Calculated properties

According to r²SCAN, Lu<sub>Sc</sub> in Cu2 O4 Sc1 (C2/c, No. 15) (1 in every 4 substituted) (remark: doubtful: the cells may differ in a second way, such as a distortion that only some of them made, so their differences needn't come from the stated change) has a substitution energy of -0.55 eV.

At the LDA level, Ti substituting for Fe in FeSn2 (I4/mcm) (25% Ti) (remark: not the ground state) shows a density of states within about 0.4 eV of the Fermi level of 0.711 states/eV per atom, a spin polarisation near the Fermi level of -28.29 %, a net spin moment of the cell of 3.306 μB and a largest spin moment on one atom of 1.864 μB.

According to SCAN+rVV10, zircon (ZrSiO<sub>4</sub>) has an energy of formation of -3.55 eV per atom. Measurements on it find a formation enthalpy of -2024 kJ/mol (298 K, NIST-JANAF thermochemical tables).

At the r2SCAN+D3(BJ)-ATM level, the (001) surface of Ti5VGa6 (Immm) (5.8 Å film) shows a density of states within about 0.2 eV of the Fermi level of 0.987 states/eV per atom.

At the r²SCAN level, Sc<sub>Ta</sub> (next to 3 Au, 1 Ta and 12 V) in Au1 Ta3 V8 (P3m1, No. 156) (11.1% Sc doping) shows a density of states within about 0.4 eV of the Fermi level of 0.941 states/eV per atom.

At the r²SCAN level, Al1 Ga3 Ge4 Mn4 (I4mm, No. 107) (remark: doubtful: the result may have an error that comes from the set-up or the analysis) shows a bulk modulus of 48 GPa.

According to PBEsol, alpha-Co (P6<sub>3</sub>/mmc, No. 194) has a lattice constant a of 2.452 Å, a lattice constant c of 3.961 Å, a density of 9.489 g/cm³, a mean distance to the nearest neighbour of 2.435 Å and a mean distance from Co to its 12 nearest neighbours of 2.443 Å. Measurements on it find a = 2.51, c = 4.1 Å (α, hcp) and a density of 8.9 g/cm³ (α, hcp, 293 K).

According to r²SCAN, Ge6 Sn1 (R-3m, No. 166) has a lattice constant a of 4.109 Å and a lattice constant c of 70.55 Å.